L21 ZrCu2In by PBEsol -> bulk modulus 133 GPa
tetragonal Ba5Sb2OS (No. 123) by AM05 -> bulk modulus 38 GPa
tetragonal Zr6CO5 (No. 123) by SevenNet-l3i5 (machine-learned potential) -> bulk modulus 223 GPa
cubic BeHg3S4 (No. 215) by PBEsol -> bulk modulus 68 GPa
tetragonal ordered Hf0.5Ti1.5P (No. 107) by MACE-MPA-0 (machine-learned potential) -> bulk modulus 149 GPa
tetragonal MgIrZn2 (No. 139) by PBEsol -> bulk modulus 138 GPa
tetragonal MgHgSi2P4 (No. 82) by PET-OMAD-S (machine-learned potential) -> bulk modulus 79 GPa
tetragonal Ta4C (No. 141) by PET-OMAD-S (machine-learned potential) -> bulk modulus 238 GPa
RuCuSn (P4/nmm) by PET-MAD-S 1.6 (machine-learned potential) -> bulk modulus 144 GPa
rhombohedral K3TeO3F3 (No. 146) by PBEsol -> bulk modulus 34 GPa
trigonal TiSiC2 (No. 156) by PBEsol -> bulk modulus 180 GPa
monoclinic LiTeO3F (No. 12) by SevenNet-l3i5+D3(BJ) (machine-learned potential) (remark: doubtful: it relaxed to a cell whose proportions differ from the given one's by over 8%) -> bulk modulus 33 GPa
trigonal GeZr2S3Se3 (No. 156) by rVV10 -> bulk modulus 37 GPa
Ag2CdGeTe2Se2 (C2) by MACE-MPA-0 (machine-learned potential) -> bulk modulus 37 GPa
Hg2Be3S4Se (R3m) by PBEsol -> bulk modulus 71 GPa
monoclinic LaAuO3 (No. 11) by SevenNet-l3i5+D3(BJ) (machine-learned potential) -> bulk modulus 101 GPa
rhombohedral Cd2Hg2ZnSe5 (No. 160) by PET-OMat-S (machine-learned potential) -> bulk modulus 44 GPa
AlNb2Ru3 (P4/mmm) by PBEsol -> bulk modulus 244 GPa
cubic MnSi (No. 221) by PBEsol -> bulk modulus 248 GPa; vs observed: MnSi (P213): bulk modulus = 164 GPa
tetragonal TiRu2Ge (No. 123) by r²SCAN -> bulk modulus 244 GPa
orthorhombic CdHg3Se2Te2 (No. 35) by Stillinger-Weber (force field) -> bulk modulus 47 GPa
Hg3Se2Te (Imm2) by PET-MAD-S 1.6 (machine-learned potential) -> bulk modulus 43 GPa
tetragonal Ba2SrAg (No. 99) by PBEsol -> bulk modulus 16 GPa
orthorhombic IrGe2 (No. 58) by PBEsol -> bulk modulus 154 GPa
tetragonal HfSc2Au (No. 123) by PBEsol -> bulk modulus 93 GPa
tetragonal Sc2Zr2Ag (No. 139) by MACE-MPA-0 (machine-learned potential) -> bulk modulus 70 GPa
tetragonal MgZrSb (No. 129) by PBEsol -> bulk modulus 75 GPa
tetragonal ordered Ba0.5Sr0.5Cl2 (No. 123), superlattice with 1/1 periodicity by PBEsol -> bulk modulus 36 GPa
trigonal BaLuO6Br (No. 149) by MACE-MPA-0 (machine-learned potential) -> bulk modulus 68 GPa
Fr2CsK3Cl6 (C2/m) by PBEsol -> bulk modulus 16 GPa
TaNbCSe2 (P3m1) by rVV10 -> bulk modulus 70 GPa
monoclinic MgZnZrTiN4 (No. 10) by PBEsol -> bulk modulus 205 GPa